{"formula": "Ga4CO4", "sg": "Cmc21", "xc": "DFT (r2SCAN)", "ρ [g/cm3]": 4.791, "mean nearest-neighbour distance [Å]": 1.880, "lattice parameter a [Å]": 5.969, "unit-cell edge length b [Å]": 8.796, "cell parameter along the c axis [Å]": 9.372, "average Ga-site bond length (4 nearest neighbors) [Å]": 1.909}
{"formula": "FeZnPb2O6", "sg": "R3", "xc": "DFT (r2SCAN)", "ρ [g/cm3]": 8.362, "mean nearest-neighbour distance [Å]": 2.055, "lattice parameter a [Å]": 5.477, "cell parameter along the c axis [Å]": 14.48, "average Pb-site bond length (6 nearest neighbors) [Å]": 2.283}
{"formula": "Mn2CoIn", "sg": "F-43m", "case": "-1.2% biaxial strain in the (001) plane", "xc": "DFT (PBEsol)", "remark": "doubtful", "ρ [g/cm3]": 8.932, "mean nearest-neighbour distance [Å]": 2.578, "d_min(Co–first shell) [Å]": 2.578, "longest Co bond length in the first coordination shell [Å]": 2.578, "out-of-plane strain ε_⊥ for the (001) orientation [%]": 1.843}
{"formula": "Zr2Hf2PtSe10", "sg": "P3m1", "xc": "r2SCAN+rVV10", "ρ [g/cm3]": 6.838, "mean nearest-neighbour distance [Å]": 2.646, "lattice parameter a [Å]": 3.756, "cell parameter along the c axis [Å]": 30.29, "average Hf-site bond length (6 nearest neighbors) [Å]": 2.668}
{"formula": "sodium aurate (NaAuO2)", "sg": "C2/m", "xc": "DFT (PBEsol)", "ρ [g/cm3]": 7.786, "mean nearest-neighbour distance [Å]": 2.106, "lattice parameter a [Å]": 6.630, "unit-cell edge length b [Å]": 3.017, "cell parameter along the c axis [Å]": 6.147, "β angle of the conventional unit cell [deg]": 119.1}
{"formula": "NaRuO3", "sg": "P21/m", "xc": "DFT (r2SCAN)", "ρ [g/cm3]": 4.841, "mean nearest-neighbour distance [Å]": 1.960, "lattice parameter a [Å]": 6.225, "unit-cell edge length b [Å]": 3.003, "cell parameter along the c axis [Å]": 6.526, "β angle of the conventional unit cell [deg]": 104.7}
{"formula": "TaIrO4", "sg": "Pmn21", "xc": "DFT (r2SCAN)", "ρ [g/cm3]": 10.59, "mean nearest-neighbour distance [Å]": 1.962, "lattice parameter a [Å]": 3.131, "unit-cell edge length b [Å]": 9.451, "cell parameter along the c axis [Å]": 4.633, "average Ir-site bond length (6 nearest neighbors) [Å]": 2.047}
{"formula": "MnPd5P", "sg": "P4/mmm", "experimental value": "a = 3.899, c = 6.867 Å (tetragonal anti-CeCoIn5 type, 300 K, single-crystal XRD)", "xc": "DFT (PBEsol)", "ρ [g/cm3]": 10.12, "mean nearest-neighbour distance [Å]": 2.494, "lattice parameter a [Å]": 3.878, "cell parameter along the c axis [Å]": 6.745, "mean first-shell distance at the Pd site [Å]": 2.611}
{"formula": "Ga2Y3N5", "sg": "C2/m", "xc": "hybrid DFT (HSE06)", "ρ [g/cm3]": 6.072, "mean nearest-neighbour distance [Å]": 2.093, "lattice parameter a [Å]": 10.17, "unit-cell edge length b [Å]": 4.778, "cell parameter along the c axis [Å]": 6.891, "β angle of the conventional unit cell [deg]": 129.0}
{"formula": "LaRuC2", "sg": "Amm2", "xc": "DFT (r2SCAN)", "ρ [g/cm3]": 7.201, "mean nearest-neighbour distance [Å]": 1.909, "lattice parameter a [Å]": 4.092, "unit-cell edge length b [Å]": 4.749, "cell parameter along the c axis [Å]": 6.265, "smallest separation between any ruthenium atom and another atom [Å]": 2.019}
{"formula": "TiVCr2N4", "sg": "P2/m", "xc": "DFT (r2SCAN)", "ρ [g/cm3]": 5.848, "mean nearest-neighbour distance [Å]": 2.072, "lattice parameter a [Å]": 5.125, "unit-cell edge length b [Å]": 5.937, "cell parameter along the c axis [Å]": 7.246, "β angle of the conventional unit cell [deg]": 90.05}
{"formula": "SmSb2O4Cl", "sg": "P4/mmm", "xc": "DFT (PBEsol)", "ρ [g/cm3]": 6.570, "mean nearest-neighbour distance [Å]": 2.325, "lattice parameter a [Å]": 3.782, "cell parameter along the c axis [Å]": 8.716, "average Sb-site bond length (4 nearest neighbors) [Å]": 2.159}